Calculated properties

* CsFeSnS3 (Fmm2): r²SCAN formation energy -0.85 eV per atom
* KOH (potassium hydroxide) (R3m): r2SCAN+rVV10 volume 14.3 Å³ per atom [observed: KOH (P21/c): volume = 14.04 Å³/atom (diffraction)]
* TaVW4C3 (Cm): r²SCAN shear modulus 168.1 GPa, Young's modulus 430 GPa
* GdCCl (C2/m): r2SCAN+rVV10 largest atomic moment 6.89 μB, magnetisation 0.00 T, size of the spin polarisation at Fermi level 0.0 %, lead of parallel spins over the best other order -12 meV per magnetic atom